We ran PBEsol on the (100) surface of orthorhombic ordered Sn0.5Si0.5O2 in Pmn2_1 (7.4 Å thick film) and found that its EA is 5.91 eV. When tetragonal FeMoNiPt in P4mm is calculated with PBE, the net magnetization is 0.84 Bohr magnetons per atom. We ran PET-OMat-S (machine-learned potential) on a neutral nitrogen vacancy (V_N) in rock-salt InN (32-atom simulation cell, N-rich chemical potentials) and found that its ΔEf is 1.09 eV. We ran PBE on a tin atom occupying an antimony lattice site (Sn_Sb) (next to 2 Se and 4 Te) in a sheet of BiSb2ScSe3Te3 (substituted fraction x = 1/4) (remark: doubtful) and found that its substitution energy is -0.04 eV. When a free-standing 2D crystal of orthorhombic BN in Fmm2 (1 monolayer) is calculated with r²SCAN+rVV10, the IP is 6.05 eV. When tetragonal Co5FeMn2 in I4/mmm is calculated with PBE, the net magnetization is 2.15 Bohr magnetons per atom. We ran HSE06@PBE on the (11-20) surface of rhombohedral ordered Sn0.5Si0.5C in R3m (5.0 Å thick film) and found that its IP is 5.20 eV. We ran PBE on Mo substituting for Mn in Mn2AlB2 MAB phase in Cmmm (1 in 10) and found that its a-axis length is 2.909 Å, its b is 11.13 Å, its c is 2.881 Å, its ⟨dNN⟩ (dopant site, 6-fold coordination) is 2.237 Å and its ΔV/V (per-atom volumes) is 2.879 %. When Pb8Se3STe4 in I4/mmm is calculated with PET-MAD-S 1.6 (machine-learned potential) (remark: doubtful: the cell and its end members may not have kept one structure), the enthalpy of mixing ΔH_mix from the P4/mmm end members Pb2SeTe and Pb2STe is -0.353 meV per atom. When an yttrium atom occupying a scandium lattice site (Y_Sc) in tetragonal MgS4Sc2 in I4_1/amd (substituted fraction x = 1/8) is calculated with MACE-MPA-0 (machine-learned potential), the substitution energy is -0.34 eV. When the (11-20) surface of δ-NW (5.7 Å thick film) is calculated with PBE (remark: doubtful), the electronic density of states near the Fermi level (within about 0.2 eV) is 0.346 states/eV per atom. When the (100) surface of orthorhombic NbS4V in Cmmm (16.4 Å thick film) is calculated with PBE, the electronic density of states near the Fermi level (within about 0.2 eV) is 0.731 states/eV per atom. We ran LAK on trigonal ordered Hf0.5Ti0.5Se2 in P-3m1 (remark: doubtful: the average over energy may be far from the value at the Fermi level itself, and can even change the other way) and found that its electronic density of states near the Fermi level (within about 0.4 eV) is 0.136 states/eV per atom. We ran HSE06 on the (100) surface of orthorhombic Ga2S3 in Imm2 (12.6 Å thick film) and found that its EA is 3.56 eV. We ran PBEsol on the (11-20) surface of rhombohedral AgInTe2 in R3m (8.8 Å thick film) and found that its ⟨dNN⟩ is 2.729 Å, its z_max − z_min of the slab's atomic positions is 8.052 Å and its shortest interatomic distance d_min is 2.660 Å. We ran PBE+D3(BJ) on P substituting for Se (site 1 of 2) in W3MoS4Se4 in P-6m2 (25% P) (remark: doubtful) and found that its total spin magnetic moment of the cell is 0.308 μ_B and its maximum local spin moment is 0.097 μ_B. When monoclinic AlGa2N8Nb3 in Pm is calculated with LDA, the hole effective mass mh* harmonically averaged over directions is 1.222 m_0 and the enthalpy of mixing ΔH_mix from the P-6 end members Ga3Nb3N8 and Al3Nb3N8 is -0.070 meV per atom. We ran PBE on the (111) surface of δ-H2Ti (7.7 Å thick film) and found that its surface energy σ is 1.29 J/m². When neutral interstitial fluorine (F_i) in type-VIII clathrate Si (46 atoms/cell) is calculated with LDA, the computed largest energy gap near the Fermi level is 0.740 eV and the computed electronic gap between occupied and empty levels is 0.000 eV. When undoped Si (diamond cubic, Fd-3m) is measured, the band gap is 1.12 eV (300 K, absorptance spectroscopy with Tauc analysis). We ran PBE on a neutral tin vacancy (V_Sn) in orthorhombic HfO4Sn in Cmmm (+1.6% biaxial strain in the (100) plane ({110} in the parent tetragonal cell), 24-atom supercell, referenced to the pure elements) and found that its ΔEf is 11.08 eV. We ran r2SCAN on a ruthenium atom occupying a tantalum lattice site (Ru_Ta) (site 2 of 2) in orthorhombic N2TaW in Pmm2 (substituted fraction x = 1/6) and found that its a-axis length is 2.870 Å, its b is 8.682 Å, its c is 5.036 Å, its ⟨dNN⟩ (dopant site, 6-fold coordination) is 2.339 Å and its ΔV/V (per-atom volumes) is -0.073 %. We ran HSE06 on a sheet of InGaSeTe in P3m1 (3 layers) (remark: doubtful) and found that its EA is 4.18 eV. We ran PBE on a neutral aluminum vacancy (V_Al) (6-fold site) in monoclinic Al2GaInO6 in Cm (30 atoms/cell) and found that its total spin magnetic moment of the cell is 3 μ_B and its maximum local spin moment is 0.537 μ_B. When a neutral barium vacancy (V_Ba) in tetragonal As2BaNiRu in I-4m2 (25 atoms/cell) is calculated with PBEsol, the electronic density of states near the Fermi level (within about 0.4 eV) is 0.653 states/eV per atom.